tetragonal PbTiO3 in P4mm / MACE-MPA-0 (machine-learned potential) (remark: doubtful: it relaxed to a cell whose proportions differ from the given one's by over 8%) / cell volume per atom 14.4 Å³/atom [experiment: volume 12.66 Å³/atom (90 K, diffraction)]
ZrSn3S8 in R-3m, +2.4% axial strain in the [0001] direction / PET-OMat-S (machine-learned potential) / cell volume per atom 24.8 Å³/atom
Sn2SbVO6 in Pmm2 / DFT (PBEsol) / cell volume per atom 14.1 Å³/atom
MgZnSi2O6 in R3, -1.2% uniaxial strain along [11-20] / DFT (r2SCAN) / cell volume per atom 8.8 Å³/atom
Pb2GaVO6 in P4/mmm, at 4 GPa / DFT (PBE) / cell volume per atom 11.8 Å³/atom
Al2RuFeO6 in C2/m / SevenNet-l3i5 (machine-learned potential) / cell volume per atom 12.5 Å³/atom
ordered InP0.375As0.625 in Pm, ε_biax = -2% in the (001) plane / DFT (PBEsol) / cell volume per atom 26.4 Å³/atom
CsRbAl2BrCl5 in Imm2 / DFT-LDA / cell volume per atom 26.7 Å³/atom
Ti3CN2 in P-3m1, ε_biax = -0.8% in the (0001) plane / MACE-MPA-0 (machine-learned potential) / cell volume per atom 9.6 Å³/atom
TaTe4 (tantalum tetratelluride) in P4/mcc / PET-OMAD-S (machine-learned potential) / cell volume per atom 28.8 Å³/atom [experiment: TaTe4 (P4cc): volume 28.89 Å³/atom (diffraction)]
MgAg5P in P4/mmm / DFT (PBEsol) / cell volume per atom 17.4 Å³/atom
NiCuIn in P3m1 / DFT (PBE) / cell volume per atom 14.7 Å³/atom
K4Li2AsP in Amm2, ε_biax = +1.5% in the (001) plane / optB88-vdW / cell volume per atom 29.9 Å³/atom
HgZn2SeTe2 in P3m1 / CHGNet 0.3.0 (machine-learned potential) (remark: doubtful: it relaxed to a cell whose proportions differ from the given one's by over 8%) / cell volume per atom 29.4 Å³/atom
VTaSi4 in Amm2 / SevenNet-l3i5 (machine-learned potential) / cell volume per atom 14.0 Å³/atom
LaPt5 in P6/mmm / DFT (PBEsol) / cell volume per atom 18.3 Å³/atom [experiment: volume 18.42 Å³/atom (diffraction)]